Q: What does PBEsol give for Pb3O4 (Pbam) (+1% biaxial strain in the (001) plane)?
A: The atomic volume is 17 Å^3/atom.
Experiment gives unstrained Pb3O4 (P42/mbc) a volume of 18.20 Å³/atom (293 K, diffraction).

Q: What does GAM give for LiSeAsS (Cm) (+1% biaxial strain in the (100) plane)?
A: The atomic volume is 23 Å^3/atom.

Q: What does r²SCAN+D3(BJ) give for C23H11F5O2S2 (P-1) (at 1 GPa) (remark: doubtful: the cell isn't fully relaxed)?
A: The atomic volume is 10 Å^3/atom.
Experiment gives C23H11F5O2S2 (P-1) at ambient pressure a volume of 11.21 Å³/atom (293 K, diffraction).

Task: estimate the MACE-MPA-0 (machine-learned potential) result for IrCo5 (P-62m).
Answer: atomic volume 12 Å^3/atom